DFT results

RuIr (P-3m1) / SCAN / theoretical band gap: 0.00 eV
W2ZnCdO8 (No. 3), -3% biaxial (001) strain at constant perpendicular cell length / PBE0@PBE / theoretical band gap: 5.38 eV
Al6PAs3Sb2 (No. 156), +1.6% biaxial strain parallel to (10-10) / LDA (remark: doubtful: the gap is so narrow that the bands may be crossed or inverted) / theoretical band gap: 0.14 eV
NiCl2, nanosheet / PBEsol / theoretical band gap: 1.05 eV
AlNb4C3 MAX phase / rev-vdW-DF2 / theoretical band gap: 0.00 eV; vs measured: band gap = 0 eV (Ti4AlN3 type, metallic, no gap)
PtCo3Fe4 (No. 123), -2% biaxial strain parallel to (100) / PBE / theoretical band gap: 0.00 eV
GeSi5N8 (No. 216) / HSE06@PBE / theoretical band gap: 4.84 eV
BiSbI6 (R3) / vdW-DF-cx / theoretical band gap: 2.16 eV
CaMgAsI (Pmm2), +1% biaxial strain in the (001) plane / GW (G₀W₀@PBE) / theoretical band gap: 2.03 eV
NiFeB2 (No. 38), -1.5% biaxial strain parallel to (001) / PW91 / theoretical band gap: 0.00 eV
ZnMg2O3 (No. 156), +0.8% biaxial strain parallel to (0001) / LDA / theoretical band gap: 1.84 eV
RuGe (No. 221), fixed RuSi cell / HSE06 / theoretical band gap: 0.00 eV; vs measured: unstrained RuGe (B20 cubic, P213): band gap = 0.15 eV (ceramic, electrical resistivity)